Zr2N2S (space group P63/mmc); DFT-PBE; density ρ 5.523 g/cm^3; length of lattice vector a 3.619 Å; vs measured: a = 3.611, c = 12.818 Å (diffraction)
As₈Se₉ (space group R3̄m, no. 166); PBE+D3(BJ); density ρ 5.779 g/cm^3; average nearest-neighbor distance 2.645 Å; length of lattice vector a 3.777 Å; length of lattice vector c 91.39 Å; mean radius of the first coordination shell around the selenium site 2.775 Å